## CuAgRb2Te2 (space group P-6m2)
r2SCAN50 results
average volume per atom: 32.6 A^3/atom

## AsTe (space group Fm-3m), -1% uniaxial strain along [001]
GGA-PBEsol results
average volume per atom: 24.9 A^3/atom

## C2H6Br5SeTa (space group Cmc21)
rVV10 results
average volume per atom: 19.6 A^3/atom

## RuAuCd2In2 (space group P4/mmm)
MACE-MPA-0 (machine-learned potential) results
average volume per atom: 23.1 A^3/atom

## AgTaO3 (space group Pm-3m)
B3LYP results
average volume per atom: 12.7 A^3/atom
expt.: AgTaO3 (R3c): volume 12.10 Å³/atom (diffraction)

## Sn4SiGe3 (space group Pmm2)
GGA-PBEsol results
average volume per atom: 28.0 A^3/atom

## magnesium metastannate (space group Cmcm)
GGA-PBEsol results
average volume per atom: 10.9 A^3/atom

## baria (space group P6_3mc)
r2SCAN+rVV10 results
average volume per atom: 23.9 A^3/atom

## YInPo2 (space group R-3m)
TM results
average volume per atom: 34.4 A^3/atom

## HfZrMoTiO8 (space group P222), +1.6% uniaxial strain along [010]
r²SCAN results
average volume per atom: 10.7 A^3/atom

## D019 SnTi3, +0.75% uniaxial strain along [0001]
GGA-PBEsol results
average volume per atom: 17.4 A^3/atom

## CuSc2C2 (space group C2/m)
PET-OMat-S (machine-learned potential) results
average volume per atom: 13.5 A^3/atom

## SnCoLa (space group P4/nmm)
GGA-PBEsol results
average volume per atom: 23.0 A^3/atom

## Na3PO4 (space group Pnma)
r²SCAN results
average volume per atom: 13.7 A^3/atom

## RhCuAl6 (space group P-6m2)
PET-OMat-S (machine-learned potential) results
average volume per atom: 15.6 A^3/atom

## NiCoP (space group P4/nmm), +1.5% biaxial strain in the (100) plane
MACE-MPA-0 (machine-learned potential) results
average volume per atom: 11.0 A^3/atom

## CrCsS2 (space group Immm), spins ferromagnetic
GGA-PBEsol results
average volume per atom: 27.2 A^3/atom

## IrKSe2 (space group R-3m)
HSE results
average volume per atom: 22.9 A^3/atom

## Sn4InNi2Au (space group P-3m1), +1% biaxial strain in the (11-20) plane
GGA-PBEsol results
average volume per atom: 20.5 A^3/atom

## InPtTi6 (space group Pm-3)
SCAN+rVV10 results
average volume per atom: 16.5 A^3/atom

## orthorhombic-I zirconium oxide (space group Pbca), -0.8% biaxial strain in the (001) plane
rigid-ion Morse (force field) results
average volume per atom: 11.2 A^3/atom
expt.: unstrained ZrO2 (P21/c): volume 11.73 Å³/atom (298 K, diffraction)

## Al5Ag3IrRu (space group Cm)
SevenNet-0 (machine-learned potential) results
average volume per atom: 17.2 A^3/atom

## GaAgP2Se6 (space group P-31c), +1% biaxial strain in the (0001) plane
rev-vdW-DF2 results
average volume per atom: 23.9 A^3/atom
expt.: unstrained GaAgP2Se6 (P-31c): volume 23.44 Å³/atom (diffraction)

## Cs2NaMnH6 (space group P-3m1), spins parallel
WC results
average volume per atom: 18.6 A^3/atom